When a sheet of Bi3SbTe6 (space group Cm) (2 layers thick) is calculated with r²SCAN+rVV10, the theoretical band gap is 0.8 eV.

When the (11-20) face of alpha-NaAlO2 (film 5.7 angstroms in thickness) is calculated with GGA-PBEsol, the theoretical band gap is 3.7 eV.

When tantalum niobium oxide (TaNbO4) (space group Pmmm) is calculated with DFT-LDA, the theoretical band gap is 0.0 eV.

We ran HSE06@PBE on wurtzite CdS and found that its theoretical band gap is 2.1 eV. In the lab, it shows a band gap of 2.4 eV (295 K).

We ran HSE06@PBE on the (11-20) surface of ZrSiC2 (space group P63mc) (8.2 Å film) (remark: doubtful: the cells may differ in a second way, such as a distortion that only some of them made, so their differences needn't come from the stated change) and found that its theoretical band gap is 1.7 eV.

When the (11-20) surface of RhCo (space group P-6m2) (7.8 Å film) is calculated with GGA-PBEsol, the theoretical band gap is 0.0 eV.

We ran PBE0@PBE on the (001) surface of scheelite-type SrMoO4 (space group I41/a) (6.1 Å film) and found that its theoretical band gap is 6.4 eV.

When Mg3CdS4 (space group Pm-3m) is calculated with HSE03, the theoretical band gap is 1.3 eV.

We ran r²SCAN+D3(BJ) on Mo2S3Se (space group C2/m) and found that its theoretical band gap is 0.9 eV. Experiment gives Mo2S3Se (alloy, P63/mmc) an optical gap of 1.79 eV (1 layer, photoluminescence).

When the (110) face of CaYAsS (space group P4/mmm) (film 11.4 angstroms in thickness) is calculated with GGA-PBEsol, the theoretical band gap is 0.3 eV.

When the (100) face of hafnium zirconium oxide (HfZrO4) (space group P21) (film 10.1 angstroms in thickness) is calculated with GGA-PBEsol, the theoretical band gap is 3.4 eV.

When Sn2SeTe (space group P21/m) is calculated with HSE06@PBE, the theoretical band gap is 0.9 eV.

We ran GGA-PBE on the (110) face of V2CB (space group P4/mmm) (film 4.2 angstroms in thickness) and found that its theoretical band gap is 0.0 eV.

When a sheet of MoCrO5S (space group Pm) (2 layers thick) is calculated with GGA-PBE (remark: doubtful), the theoretical band gap is 0.6 eV.

We ran WC on Ge2N2O (space group Cmc21) and found that its theoretical band gap is 2.9 eV.

We ran optB88-vdW on the (010) face of rhenium antimonide (ReSb4) (space group P-1) (film 12.9 angstroms in thickness) and found that its theoretical band gap is 0.0 eV.